Computed values

At the HSE06 hybrid DFT level, a neutral V(Cs) center in CsCuZrSe3 (Cmcm) (36-atom cell) shows a calculated largest energy gap near the Fermi level of 1.085 eV and a calculated HOMO-LUMO gap of 0.000 eV.
At the BEEF-vdW level, a Ti(Ca) center in Ca2Al2O5 (Ima2) (1 in 8) shows a calculated largest energy gap near the Fermi level of 3.309 eV and a calculated HOMO-LUMO gap of 0.616 eV.
At the DD-RSH-CAM level, wolframite-type MgMoO4 (P2/c) shows a calculated largest energy gap near the Fermi level of 5.142 eV and a calculated HOMO-LUMO gap of 5.142 eV. In experiments on MgMoO4 (C2/m), the band gap is 4.97 eV (single crystal, optical absorption edge).
At the HSE06 hybrid DFT level, a Se(As) center in In6P5As (Pm) (1 in 4) shows a calculated largest energy gap near the Fermi level of 1.085 eV and a calculated HOMO-LUMO gap of 0.000 eV.
According to r2SCAN+D3(BJ), Ca substituting for Zr in ZrS3 (P21/m) (1 in 8) has a calculated largest energy gap near the Fermi level of 1.054 eV and a calculated HOMO-LUMO gap of 0.229 eV. In experiments on undoped ZrS3 (ZrSe3 type, P21/m), the optical gap is 2.2 eV (optical absorption).
According to HSE06 hybrid DFT, a neutral O vacancy (site 2 of 4) in KSrNb2O6F (Immm) (44-atom cell) (remark: doubtful: the moment doesn't fit the electron count, so bands are partly filled on this k-mesh) has a calculated largest energy gap near the Fermi level of 2.027 eV, a calculated HOMO-LUMO gap of 0.000 eV, a net magnetic moment of the simulation cell (spin only) of 1.5 Bohr magnetons and a highest spin magnetic moment among all atomic sites of 0.136 Bohr magnetons.
According to DFT-LDA, NaCaVO4 (Cmcm) has a calculated largest energy gap near the Fermi level of 3.594 eV and a calculated HOMO-LUMO gap of 3.594 eV.
According to B3LYP, Ba4Sr2O5N (P1) (middle pair) (remark: doubtful) has a calculated largest energy gap near the Fermi level of 1.879 eV.
According to HISS, Ag3AsO4 (R3c) has a calculated largest energy gap near the Fermi level of 2.307 eV and a calculated HOMO-LUMO gap of 2.307 eV. In experiments on Ag3AsO4 (P-43n), the band gap is 1.55 eV (powder, diffuse reflectance).
At the HSE06 hybrid DFT level, Ge7Si5 (Pm) shows a calculated largest energy gap near the Fermi level of 1.067 eV and a calculated HOMO-LUMO gap of 1.067 eV.
According to r2SCAN meta-GGA, a neutral V(Se) center in a sheet of SnZnSeTe (36-atom cell) has a calculated largest energy gap near the Fermi level of 1.321 eV and a calculated HOMO-LUMO gap of 0.000 eV.
According to r2SCAN+D3(BJ), Li3Ba2NbN4 (C2/c) has a calculated largest energy gap near the Fermi level of 2.862 eV and a calculated HOMO-LUMO gap of 2.862 eV.
According to HSE06 hybrid DFT, MgPb2SSe2 (Imm2) has a calculated largest energy gap near the Fermi level of 1.004 eV and a calculated HOMO-LUMO gap of 1.004 eV.
At the HSE06 hybrid DFT level, CdI2-type SiS2 (P-3m1) shows a calculated largest energy gap near the Fermi level of 2.224 eV and a calculated HOMO-LUMO gap of 2.224 eV.
At the HSE06 hybrid DFT level, Pb3O4 (Pbam) shows a calculated largest energy gap near the Fermi level of 2.044 eV and a calculated HOMO-LUMO gap of 2.044 eV. As measured, Pb3O4 (red lead, P42/mbc) has a band gap of 2.14 eV.
At the AK13 level, a Pb(Si) center in beta-Si3N4 (8.33% Pb) shows a calculated largest energy gap near the Fermi level of 3.222 eV and a calculated HOMO-LUMO gap of 3.222 eV. Experimentally, undoped Si3N4 (amorphous) has a band gap of 5.0 eV (approximate value).